Calculated properties

Within AM05, Bi<sub>2</sub>O<sub>2</sub>S (P-3m1, no. 164) ((0001) biaxial strain, ε = -2%) (remark: without LO-TO splitting) is found to have a maximum zone-center phonon frequency (no LO-TO splitting) of 381 cm⁻¹. CuAu-ordered CuInS2 (P-4m2) was studied in WC (remark: without LO-TO splitting), where its maximum zone-center phonon frequency (no LO-TO splitting) equals 305 cm⁻¹. As measured, CuInS2 (I-42d) has a highest zone-centre phonon of 328 cm⁻¹ (infrared spectroscopy). AlB<sub>4</sub>N<sub>5</sub> (I-4, no. 82) ((001) biaxial strain, ε = +4.5%) was studied in r²SCAN (remark: without LO-TO splitting), where its maximum zone-center phonon frequency (no LO-TO splitting) equals 985 cm⁻¹. Within MACE-MPA-0 (machine-learned potential), Zr3W3Ge2Si (P-62m) (remark: without LO-TO splitting) is found to have a maximum zone-center phonon frequency (no LO-TO splitting) of 430 cm⁻¹. Ga<sub>3</sub>La (Pmmn, no. 59) was studied in PET-OMAD-S (machine-learned potential) (remark: without LO-TO splitting), where its maximum zone-center phonon frequency (no LO-TO splitting) equals 189 cm⁻¹. CsLi2TeBr (I4mm) was studied in PET-OMAD-S (machine-learned potential) (remark: without LO-TO splitting), where its maximum zone-center phonon frequency (no LO-TO splitting) equals 365 cm⁻¹. Within PET-OMat-S (machine-learned potential), PdTa (P4/nmm, no. 129) ((001) biaxial strain, ε = +1.5%) (remark: without LO-TO splitting) is found to have a maximum zone-center phonon frequency (no LO-TO splitting) of 184 cm⁻¹. AlGaAsSb (Pmm2, no. 25) was studied in GGA-PBEsol (remark: without LO-TO splitting), where its maximum zone-center phonon frequency (no LO-TO splitting) equals 342 cm⁻¹. CsSiTe3 (P-1) was studied in HISS+SOC (remark: without LO-TO splitting), where its maximum zone-center phonon frequency (no LO-TO splitting) equals 415 cm⁻¹. Within HSE06, PbFe<sub>2</sub>Ti (Fm-3m, no. 225) (remark: without LO-TO splitting) is found to have a maximum zone-center phonon frequency (no LO-TO splitting) of 272 cm⁻¹. Within GGA-PBEsol, cubic double perovskite TaAlSr<sub>2</sub>O<sub>6</sub> (at 10 GPa) (remark: without LO-TO splitting) is found to have a maximum zone-center phonon frequency (no LO-TO splitting) of 918 cm⁻¹. Pb<sub>2</sub>Si (I-4m2, no. 119) was studied in r²SCAN (remark: without LO-TO splitting), where its maximum zone-center phonon frequency (no LO-TO splitting) equals 289 cm⁻¹. Within PET-OMAD-S (machine-learned potential), AlB<sub>3</sub>AsSb<sub>3</sub> (Pmm2, no. 25) (remark: without LO-TO splitting) is found to have a maximum zone-center phonon frequency (no LO-TO splitting) of 606 cm⁻¹. Cu<sub>4</sub>ZrLi (F-43m, no. 216) (shear strain of +3% between the [110] and [001] directions) was studied in PET-MAD-S 1.6 (machine-learned potential) (remark: without LO-TO splitting), where its maximum zone-center phonon frequency (no LO-TO splitting) equals 371 cm⁻¹. Within GGA-PBEsol, SrRbCsS<sub>2</sub>O<sub>8</sub> (R3m, no. 160) (remark: without LO-TO splitting) is found to have a maximum zone-center phonon frequency (no LO-TO splitting) of 1137 cm⁻¹. Y<sub>2</sub>Se<sub>3</sub> (P2<sub>1</sub>/m, no. 11) was studied in GGA-PBEsol (remark: without LO-TO splitting), where its maximum zone-center phonon frequency (no LO-TO splitting) equals 227 cm⁻¹.